Ga2NiCuZr8 (No. 89) by HSE06 -> volume 19.6 Å³ per atom
CoRh4Mo3 (No. 35) by r2SCAN+rVV10 -> volume 13.9 Å³ per atom
Mg2CdZnTe4 (Cm) by MGGAC -> computed band gap 2.73 eV
Ti8C2N3 (No. 12), pressure: 3 GPa by GFN1-xTB (tight binding) -> volume 11.3 Å³ per atom
2H-ZnSe, input structure: wurtzite (B4) by PBEsol -> volume 22.4 Å³ per atom; vs experimental value: volume = 22.39 Å³/atom (diffraction)
Cu2CaO3 (No. 59), +1.5% strain applied along the [100] axis by LDA -> density of states within about 0.4 eV of the Fermi level 0.289 states/eV per atom
palmierite-type Nb2Ba3O8, (0001) plane strained biaxially by +0.5% by r2SCAN -> hole mass (harmonic mean over directions) 1.782 m_e, energy relative to the unstrained cell 0.129 meV/atom, mean in-plane stress, positive in tension 0.490 GPa
SnCo2Fe (No. 123), (001) plane strained biaxially by -1.6% by optPBE-vdW -> volume 13.5 Å³ per atom
U (Cmcm) by r2SCAN -> lattice constant a 2.762 Å, lattice constant b 5.865 Å, lattice constant c 4.837 Å, density 20.18 g/cm³, mean distance to the nearest neighbour 2.665 Å; vs experimental value: a = 2.858, c = 4.955 Å (α, on the paper's own axes), density = 19.05 g/cm³
C4H3Cl2NS (No. 14) by TASK -> hole mass (harmonic mean over directions) 3.041 m_e
C14H10Sb4 (No. 2) by rVV10 (remark: doubtful: the k-mesh, or the interpolation on it, may be too coarse) -> lowest optical phonon at the zone centre (negative if imaginary) 46.70 cm⁻¹
Co6TiGe6 (No. 191), -3% strain applied along the [11-20] axis by PBEsol -> volume 12.3 Å³ per atom
CrTi8 (No. 139) by vdW-DF-C09 -> density of states within about 0.2 eV of the Fermi level 1.864 states/eV per atom
Pd6Pt2Fe (No. 12) by EAM (force field) -> bulk modulus 217 GPa
OsBa2P2 (No. 139), pressure: 4 GPa by AM05 -> density of states within about 0.2 eV of the Fermi level 0.479 states/eV per atom, spin polarisation near the Fermi level -29.77 %, largest spin moment on one atom 0.173 μB
Ga3B4N4P3 (No. 160), pressure: 4.5 GPa by rev-vdW-DF2 -> density of states within about 0.4 eV of the Fermi level 0.102 states/eV per atom